{"compound": "wakefieldite (yttrium orthovanadate)", "method": "PET-OMAD-S (machine-learned potential)", "average volume per atom [Å^3/atom]": 13, "experimental value": "volume 13.28 Å³/atom (diffraction)"}
{"compound": "Zr4AsP7", "space_group": "Pm", "method": "PBEsol", "average volume per atom [Å^3/atom]": 17}